Simulation summary

According to r2SCAN meta-GGA, TiNbMo (space group Pmn21) has a volume of 16.7 Å³/atom.

At the r2SCAN+U level, Cu2F10MnNi2 (space group #14) shows a volume of 11.6 Å³/atom.

According to DFT (PBE), BaNdO6V2 (space group #225) (NM calculation) has a volume of 11.9 Å³/atom.

According to r2SCAN+rVV10, KLuMnSe3 (space group #63) has a volume of 26.4 Å³/atom.

According to DFT (PBEsol), Ru2TiZn (space group #225) has a volume of 13.6 Å³/atom.

At the r2SCAN meta-GGA level, Ga4LiY (space group #187) shows a volume of 18.4 Å³/atom. Measurements on it find a volume of 18.48 Å³/atom (diffraction).

At the r2SCAN+U level, AuCrF6K2 (space group #139) shows a volume of 16.5 Å³/atom.

According to r2SCAN meta-GGA, Cr2MnS4 (space group #186) has a volume of 18.0 Å³/atom. When Cr2MnS4 (Fd-3m) is measured, the volume is 18.45 Å³/atom (diffraction).

According to r2SCAN meta-GGA, BaCa4Sr2 (space group #139) has a volume of 50.1 Å³/atom.

At the HSE06 hybrid DFT level, CdF3Tl (space group #221) shows a volume of 17.6 Å³/atom.

According to r2SCAN+rVV10, F3Ti (space group #193) has a volume of 12.9 Å³/atom. Experiment gives F3Ti (R-3c) a volume of 14.53 Å³/atom (diffraction).

At the r2SCAN+rVV10 level, ordered PdBr0.4Cl1.6 (space group #12) shows a volume of 23.6 Å³/atom.

According to r2SCAN meta-GGA, Ba2O5Tl2 (space group #62) has a volume of 18.4 Å³/atom. Measurements on Ba2O5Tl2 (Pnma) find a volume of 18.17 Å³/atom (diffraction).

At the r2SCAN meta-GGA level, Al4NpPt15 (space group #156) shows a volume of 15.4 Å³/atom.

At the DFT (PBE) level, Be17Mn2 (space group #166) shows a volume of 8.3 Å³/atom.

According to r2SCAN meta-GGA, Ta3Mo3N4 (space group P4mm) has a volume of 11.6 Å³/atom.